Simulation summary

At the Boltzmann equation in r2SCAN level, Mg7SiN6 in Ibam shows a Wigner coherence term as a fraction of the total lattice thermal conductivity at 300 K (r2SCAN, Boltzmann transport) of 10.67 %, a lattice thermal conductivity anisotropy κ_max/κ_min at 300 K (r2SCAN) of 1.22, a lattice thermal conductivity along the least conductive direction at 300 K (r2SCAN) of 7.33 W m-1 K-1, a mean fractional phonon linewidth ⟨Γ/ω⟩ at T = 300 K from r²SCAN of 1.9 % and a r2SCAN BTE lattice thermal conductivity at 300 K, averaged over x, y and z of 8.35 W m-1 K-1. According to Boltzmann equation in r2SCAN, SnS2 in Fd-3m has a Wigner coherence term as a fraction of the total lattice thermal conductivity at 300 K (r2SCAN, Boltzmann transport) of 4.89 %, a κL,max/κL,min at 300 K (r2SCAN, BTE) of 1.00, a smallest principal value of the lattice thermal conductivity tensor at 300 K from the Boltzmann transport equation with r²SCAN of 6.53 W m-1 K-1, a mean relative spectral width of the phonon modes at 300 K from Boltzmann transport theory at the r²SCAN level of 1.93 % and a r2SCAN BTE lattice thermal conductivity at 300 K, averaged over x, y and z of 6.53 W m-1 K-1. When SnS2 (P-3m1) is measured, the thermal conductivity is 3.45 W/(m K) (nanostructure, 16 nm, in the basal plane, 295 K, microfabricated thermoelectric measurement platform). At the Boltzmann equation in r2SCAN level, Ca2HgZnS4 in I-42m shows a Wigner coherence term as a fraction of the total lattice thermal conductivity at 300 K (r2SCAN, Boltzmann transport) of 11.00 %, a κL,max/κL,min at 300 K (r2SCAN, BTE) of 1.96, a smallest principal value of the lattice thermal conductivity tensor at 300 K from the Boltzmann transport equation with r²SCAN of 1.03 W m-1 K-1, a mean relative spectral width of the phonon modes at 300 K from Boltzmann transport theory at the r²SCAN level of 3.10 % and a r2SCAN direction-averaged lattice thermal conductivity κL at 300 K of 1.68 W m-1 K-1. At the Boltzmann equation in r2SCAN+rVV10 level, AgIn3P2Te2 in P-4m2 shows a Wigner coherence term as a fraction of the total lattice thermal conductivity at 300 K (r2SCAN, Boltzmann transport) of 3.86 %, a κL,max/κL,min at 300 K (r2SCAN, BTE) of 2.43, a smallest principal value of the lattice thermal conductivity tensor at 300 K from the Boltzmann transport equation with r²SCAN of 1.04 W m-1 K-1, a mean relative spectral width of the phonon modes at 300 K from Boltzmann transport theory at the r²SCAN level of 3.84 % and an isotropically averaged lattice contribution to the thermal conductivity at 300 K (vdW-corrected r2SCAN) of 2.03 W m-1 K-1. According to Boltzmann equation in r2SCAN, K2ZnSnTe4 in I-42m has a Wigner coherence term as a fraction of the total lattice thermal conductivity at 300 K (r2SCAN, Boltzmann transport) of 5.84 %, a κL,max/κL,min at 300 K (r2SCAN, BTE) of 3.03, a smallest principal value of the lattice thermal conductivity tensor at 300 K from the Boltzmann transport equation with r²SCAN of 0.72 W m-1 K-1, a mean relative spectral width of the phonon modes at 300 K from Boltzmann transport theory at the r²SCAN level of 2.82 % and a r2SCAN direction-averaged lattice thermal conductivity κL at 300 K of 1.21 W m-1 K-1. At the Boltzmann equation in r2SCAN level, Na2CdTeS in P3m1 shows a Wigner coherence term as a fraction of the total lattice thermal conductivity at 300 K (r2SCAN, Boltzmann transport) of 12.97 %, a κL,max/κL,min at 300 K (r2SCAN, BTE) of 1.85, a smallest principal value of the lattice thermal conductivity tensor at 300 K from the Boltzmann transport equation with r²SCAN of 0.63 W m-1 K-1, a mean relative spectral width of the phonon modes at 300 K from Boltzmann transport theory at the r²SCAN level of 6.01 % and a r2SCAN BTE lattice thermal conductivity at 300 K, averaged over x, y and z of 0.99 W m-1 K-1. According to Boltzmann equation in r2SCAN, AgNiF6 in P-1 has a Wigner coherence term as a fraction of the total lattice thermal conductivity at 300 K (r2SCAN, Boltzmann transport) of 15.09 % and a mean relative spectral width of the phonon modes at 300 K from Boltzmann transport theory at the r²SCAN level of 3.41 %. At the Boltzmann equation in r2SCAN+rVV10 level, cubic BAs in F-43m shows a Wigner coherence term as a fraction of the total lattice thermal conductivity at 300 K (r2SCAN, Boltzmann transport) of 0.04 %, a κL,max/κL,min at 300 K (r2SCAN, BTE) of 1.00, a smallest principal value of the lattice thermal conductivity tensor at 300 K from the Boltzmann transport equation with r²SCAN of 1432.56 W m-1 K-1, a mean phonon Γ/ω (r2SCAN+vdW, 300 K) of 0.0 % and a r2SCAN BTE lattice thermal conductivity at 300 K, averaged over x, y and z of 1432.56 W m-1 K-1. In the lab, BAs (F-43m) shows a thermal conductivity of 1300 W/(m K) (cubic). According to Boltzmann equation in r2SCAN+rVV10, Cd2Sn2SbP3 in C2 has a Wigner coherence term as a fraction of the total lattice thermal conductivity at 300 K (r2SCAN, Boltzmann transport) of 0.54 %, a κL,max/κL,min at 300 K (r2SCAN, BTE) of 1.22, a smallest principal value of the lattice thermal conductivity tensor at 300 K from the Boltzmann transport equation with r²SCAN of 7.64 W m-1 K-1, a mean relative spectral width of the phonon modes at 300 K from Boltzmann transport theory at the r²SCAN level of 0.82 %, a r2SCAN BTE lattice thermal conductivity at 300 K, averaged over x, y and z of 8.42 W m-1 K-1 and a mean phonon thermal conductivity κph at 300 K and 20 nm grain size calculated using r2SCAN with van der Waals corrections of 1.72 W m-1 K-1. At the Boltzmann equation in r2SCAN level, LuGaO3 in P6_3cm shows a Wigner coherence term as a fraction of the total lattice thermal conductivity at 300 K (r2SCAN, Boltzmann transport) of 4.05 %, a κL,max/κL,min at 300 K (r2SCAN, BTE) of 1.20, a smallest principal value of the lattice thermal conductivity tensor at 300 K from the Boltzmann transport equation with r²SCAN of 14.20 W m-1 K-1, a mean relative spectral width of the phonon modes at 300 K from Boltzmann transport theory at the r²SCAN level of 1.86 % and a r2SCAN direction-averaged lattice thermal conductivity κL at 300 K of 15.16 W m-1 K-1. According to Boltzmann equation in r2SCAN+rVV10, zinc-blende AlP in F-43m has a Wigner coherence term as a fraction of the total lattice thermal conductivity at 300 K (r2SCAN, Boltzmann transport) of 0.45 %, a κL,max/κL,min at 300 K (r2SCAN, BTE) of 1.00, a smallest principal value of the lattice thermal conductivity tensor at 300 K from the Boltzmann transport equation with r²SCAN of 105.68 W m-1 K-1, a mean relative spectral width of the phonon modes at 300 K from Boltzmann transport theory at the r²SCAN level of 0.30 % and a r2SCAN BTE lattice thermal conductivity at 300 K, averaged over x, y and z of 105.68 W m-1 K-1. Experiment gives it a thermal conductivity of 90 W/(m K) (300 K). According to Boltzmann equation in r2SCAN+rVV10, half-Heusler TiNiSn has a Wigner coherence term as a fraction of the total lattice thermal conductivity at 300 K (r2SCAN, Boltzmann transport) of 0.46 %, a κL,max/κL,min at 300 K (r2SCAN, BTE) of 1.00, a smallest principal value of the lattice thermal conductivity tensor at 300 K from the Boltzmann transport equation with r²SCAN of 18.59 W m-1 K-1, a mean phonon Γ/ω (r2SCAN+vdW, 300 K) of 0.5 % and a r2SCAN BTE lattice thermal conductivity at 300 K, averaged over x, y and z of 18.59 W m-1 K-1. Experimentally, TiNiSn (F-43m) has a thermal conductivity of 8 W/(m K) (half-Heusler, polycrystal, 298 K, approximate, total, arc melted and annealed, steady state). According to Boltzmann equation in r2SCAN, Cu3SbTe4 in I-42m has a Wigner coherence term as a fraction of the total lattice thermal conductivity at 300 K (r2SCAN, Boltzmann transport) of 1.58 % and a mean relative spectral width of the phonon modes at 300 K from Boltzmann transport theory at the r²SCAN level of 1.50 %. At the Boltzmann equation in r2SCAN level, YMoN2 in Pnma shows a Wigner coherence term as a fraction of the total lattice thermal conductivity at 300 K (r2SCAN, Boltzmann transport) of 1.00 % and a mean relative spectral width of the phonon modes at 300 K from Boltzmann transport theory at the r²SCAN level of 0.50 %. At the Boltzmann equation in r2SCAN level, Al4CO4 in Cmc2_1 shows a Wigner coherence term as a fraction of the total lattice thermal conductivity at 300 K (r2SCAN, Boltzmann transport) of 0.55 %, a κL,max/κL,min at 300 K (r2SCAN, BTE) of 1.61, a smallest principal value of the lattice thermal conductivity tensor at 300 K from the Boltzmann transport equation with r²SCAN of 37.01 W m-1 K-1, a mean relative spectral width of the phonon modes at 300 K from Boltzmann transport theory at the r²SCAN level of 0.39 %, a r2SCAN BTE lattice thermal conductivity at 300 K, averaged over x, y and z of 47.68 W m-1 K-1 and a mean phonon thermal conductivity κph at 300 K and 20 nm grain size calculated with the r2SCAN functional of 8.37 W m-1 K-1. According to Boltzmann equation in r2SCAN, Föppl-structure Li2O2 has a Wigner coherence term as a fraction of the total lattice thermal conductivity at 300 K (r2SCAN, Boltzmann transport) of 8.07 %, a κL,max/κL,min at 300 K (r2SCAN, BTE) of 1.28, a smallest principal value of the lattice thermal conductivity tensor at 300 K from the Boltzmann transport equation with r²SCAN of 5.70 W m-1 K-1, a mean relative spectral width of the phonon modes at 300 K from Boltzmann transport theory at the r²SCAN level of 3.98 % and a r2SCAN direction-averaged lattice thermal conductivity κL at 300 K of 6.75 W m-1 K-1. According to Boltzmann equation in r2SCAN, Hf3Ni3Sb4 in I-43d has a Wigner coherence term as a fraction of the total lattice thermal conductivity at 300 K (r2SCAN, Boltzmann transport) of 7.71 %, a κL,max/κL,min at 300 K (r2SCAN, BTE) of 1.00, a smallest principal value of the lattice thermal conductivity tensor at 300 K from the Boltzmann transport equation with r²SCAN of 2.72 W m-1 K-1, a mean relative spectral width of the phonon modes at 300 K from Boltzmann transport theory at the r²SCAN level of 1.10 % and a r2SCAN direction-averaged lattice thermal conductivity κL at 300 K of 2.72 W m-1 K-1. Experimentally, it has a thermal conductivity of 2.7 W/(m K) (polycrystal, 295 K, measured total thermal conductivity). At the Boltzmann equation in r2SCAN level, Sc2O2Se in P6_3/mmc shows a Wigner coherence term as a fraction of the total lattice thermal conductivity at 300 K (r2SCAN, Boltzmann transport) of 1.77 %, a κL,max/κL,min at 300 K (r2SCAN, BTE) of 1.06, a lattice thermal conductivity along the least conductive direction at 300 K (r2SCAN) of 12.74 W m-1 K-1, a mean relative spectral width of the phonon modes at 300 K from Boltzmann transport theory at the r²SCAN level of 1.32 % and a r2SCAN BTE lattice thermal conductivity at 300 K, averaged over x, y and z of 13.23 W m-1 K-1. According to Boltzmann equation in r2SCAN+rVV10, BiGaS3 in P21/m has a Wigner coherence term as a fraction of the total lattice thermal conductivity at 300 K (r2SCAN, Boltzmann transport) of 4.03 %, a κL,max/κL,min at 300 K (r2SCAN, BTE) of 6.73, a smallest principal value of the lattice thermal conductivity tensor at 300 K from the Boltzmann transport equation with r²SCAN of 0.96 W m-1 K-1, a mean relative spectral width of the phonon modes at 300 K from Boltzmann transport theory at the r²SCAN level of 2.76 % and a r2SCAN BTE lattice thermal conductivity at 300 K, averaged over x, y and z of 3.19 W m-1 K-1. At the Boltzmann equation in r2SCAN level, defect chalcopyrite ZnGa2S4 shows a Wigner coherence term as a fraction of the total lattice thermal conductivity at 300 K (r2SCAN, Boltzmann transport) of 0.45 %, a κL,max/κL,min at 300 K (r2SCAN, BTE) of 1.33, a smallest principal value of the lattice thermal conductivity tensor at 300 K from the Boltzmann transport equation with r²SCAN of 13.72 W m-1 K-1, a mean relative spectral width of the phonon modes at 300 K from Boltzmann transport theory at the r²SCAN level of 0.85 %, a r2SCAN BTE lattice thermal conductivity at 300 K, averaged over x, y and z of 15.23 W m-1 K-1 and a mean phonon thermal conductivity κph at 300 K and 20 nm grain size calculated with the r2SCAN functional of 2.58 W m-1 K-1. According to Boltzmann equation in r2SCAN, double perovskite Ba2ScTaO6 in Fm-3m has a Wigner coherence term as a fraction of the total lattice thermal conductivity at 300 K (r2SCAN, Boltzmann transport) of 4.89 %, a κL,max/κL,min at 300 K (r2SCAN, BTE) of 1.00, a smallest principal value of the lattice thermal conductivity tensor at 300 K from the Boltzmann transport equation with r²SCAN of 7.54 W m-1 K-1, a mean relative spectral width of the phonon modes at 300 K from Boltzmann transport theory at the r²SCAN level of 1.78 % and a r2SCAN direction-averaged lattice thermal conductivity κL at 300 K of 7.54 W m-1 K-1. At the Boltzmann equation in r2SCAN level, NaCaAsO4 in Pnma shows a Wigner coherence term as a fraction of the total lattice thermal conductivity at 300 K (r2SCAN, Boltzmann transport) of 10.06 %, a κL,max/κL,min at 300 K (r2SCAN, BTE) of 1.33, a lattice thermal conductivity along the least conductive direction at 300 K (r2SCAN) of 3.12 W m-1 K-1, a mean relative spectral width of the phonon modes at 300 K from Boltzmann transport theory at the r²SCAN level of 2.65 % and a r2SCAN BTE lattice thermal conductivity at 300 K, averaged over x, y and z of 3.70 W m-1 K-1. At the Boltzmann equation in r2SCAN level, calcite-type AlBO3 shows a Wigner coherence term as a fraction of the total lattice thermal conductivity at 300 K (r2SCAN, Boltzmann transport) of 1.04 %, a κL,max/κL,min at 300 K (r2SCAN, BTE) of 1.06, a lattice thermal conductivity along the least conductive direction at 300 K (r2SCAN) of 42.5 W m-1 K-1, a mean relative spectral width of the phonon modes at 300 K from Boltzmann transport theory at the r²SCAN level of 0.55 % and a r2SCAN BTE lattice thermal conductivity at 300 K, averaged over x, y and z of 44.31 W m-1 K-1. At the Boltzmann equation in r2SCAN level, Cd3Ti2O7 in Cmc2_1 shows a Wigner coherence term as a fraction of the total lattice thermal conductivity at 300 K (r2SCAN, Boltzmann transport) of 29.96 %, a κL,max/κL,min at 300 K (r2SCAN, BTE) of 1.05, a lattice thermal conductivity along the least conductive direction at 300 K (r2SCAN) of 2.46 W m-1 K-1, a mean relative spectral width of the phonon modes at 300 K from Boltzmann transport theory at the r²SCAN level of 4.42 % and a r2SCAN BTE lattice thermal conductivity at 300 K, averaged over x, y and z of 2.53 W m-1 K-1. At the Boltzmann equation in r2SCAN level, Cu2HgSiS4 in Pmn2_1 shows a Wigner coherence term as a fraction of the total lattice thermal conductivity at 300 K (r2SCAN, Boltzmann transport) of 10.37 %, a mean relative spectral width of the phonon modes at 300 K from Boltzmann transport theory at the r²SCAN level of 4.11 % and a r2SCAN BTE lattice thermal conductivity at 300 K, averaged over x, y and z of 1.41 W m-1 K-1. At the Boltzmann equation in r2SCAN level, U2V2O11 in P21/c shows a Wigner coherence term as a fraction of the total lattice thermal conductivity at 300 K (r2SCAN, Boltzmann transport) of 31.79 %, a κL,max/κL,min at 300 K (r2SCAN, BTE) of 2.05, a smallest principal value of the lattice thermal conductivity tensor at 300 K from the Boltzmann transport equation with r²SCAN of 0.82 W m-1 K-1, a mean relative spectral width of the phonon modes at 300 K from Boltzmann transport theory at the r²SCAN level of 5.97 % and a r2SCAN BTE lattice thermal conductivity at 300 K, averaged over x, y and z of 1.35 W m-1 K-1. According to Boltzmann equation in r2SCAN, CdZn3Se4 in P-43m has a Wigner coherence term as a fraction of the total lattice thermal conductivity at 300 K (r2SCAN, Boltzmann transport) of 1.85 %, a κL,max/κL,min at 300 K (r2SCAN, BTE) of 1.00, a smallest principal value of the lattice thermal conductivity tensor at 300 K from the Boltzmann transport equation with r²SCAN of 8.34 W m-1 K-1, a mean relative spectral width of the phonon modes at 300 K from Boltzmann transport theory at the r²SCAN level of 1.32 %, a r2SCAN BTE lattice thermal conductivity at 300 K, averaged over x, y and z of 8.34 W m-1 K-1 and a mean phonon thermal conductivity κph at 300 K and 20 nm grain size calculated with the r2SCAN functional of 2.2 W m-1 K-1. At the Boltzmann equation in r2SCAN+rVV10 level, CuHg2AlTe4 in Pmn2_1 shows a Wigner coherence term as a fraction of the total lattice thermal conductivity at 300 K (r2SCAN, Boltzmann transport) of 8.00 %, a κL,max/κL,min at 300 K (r2SCAN, BTE) of 1.66, a smallest principal value of the lattice thermal conductivity tensor at 300 K from the Boltzmann transport equation with r²SCAN of 0.83 W m-1 K-1, a mean relative spectral width of the phonon modes at 300 K from Boltzmann transport theory at the r²SCAN level of 4.40 % and an isotropically averaged lattice contribution to the thermal conductivity at 300 K (vdW-corrected r2SCAN) of 1.07 W m-1 K-1. At the Boltzmann equation in r2SCAN level, Cu2GaBS4 in I-4 shows a Wigner coherence term as a fraction of the total lattice thermal conductivity at 300 K (r2SCAN, Boltzmann transport) of 1.73 %, a κL,max/κL,min at 300 K (r2SCAN, BTE) of 1.06, a lattice thermal conductivity along the least conductive direction at 300 K (r2SCAN) of 6.70 W m-1 K-1, a mean relative spectral width of the phonon modes at 300 K from Boltzmann transport theory at the r²SCAN level of 1.94 % and a r2SCAN BTE lattice thermal conductivity at 300 K, averaged over x, y and z of 6.87 W m-1 K-1. According to Boltzmann equation in r2SCAN, Cu2InAlSe3S in P1 has a Wigner coherence term as a fraction of the total lattice thermal conductivity at 300 K (r2SCAN, Boltzmann transport) of 1.79 %, a κL,max/κL,min at 300 K (r2SCAN, BTE) of 1.10, a smallest principal value of the lattice thermal conductivity tensor at 300 K from the Boltzmann transport equation with r²SCAN of 4.73 W m-1 K-1, a mean relative spectral width of the phonon modes at 300 K from Boltzmann transport theory at the r²SCAN level of 2.80 % and a r2SCAN direction-averaged lattice thermal conductivity κL at 300 K of 4.96 W m-1 K-1. At the Boltzmann equation in r2SCAN level, MgIn2GeN4 in I-42m shows a Wigner coherence term as a fraction of the total lattice thermal conductivity at 300 K (r2SCAN, Boltzmann transport) of 0.14 %, a κL,max/κL,min at 300 K (r2SCAN, BTE) of 1.08, a smallest principal value of the lattice thermal conductivity tensor at 300 K from the Boltzmann transport equation with r²SCAN of 59.05 W m-1 K-1, a mean relative spectral width of the phonon modes at 300 K from Boltzmann transport theory at the r²SCAN level of 0.39 %, a r2SCAN BTE lattice thermal conductivity at 300 K, averaged over x, y and z of 62.31 W m-1 K-1 and a mean phonon thermal conductivity κph at 300 K and 20 nm grain size calculated with the r2SCAN functional of 7.64 W m-1 K-1. According to Boltzmann equation in r2SCAN, Na3LaO3 in Pm-3m has a Wigner coherence term as a fraction of the total lattice thermal conductivity at 300 K (r2SCAN, Boltzmann transport) of 6.30 %, a κL,max/κL,min at 300 K (r2SCAN, BTE) of 1.00, a smallest principal value of the lattice thermal conductivity tensor at 300 K from the Boltzmann transport equation with r²SCAN of 5.63 W m-1 K-1, a mean fractional phonon linewidth ⟨Γ/ω⟩ at T = 300 K from r²SCAN of 4.2 % and a r2SCAN BTE lattice thermal conductivity at 300 K, averaged over x, y and z of 5.63 W m-1 K-1.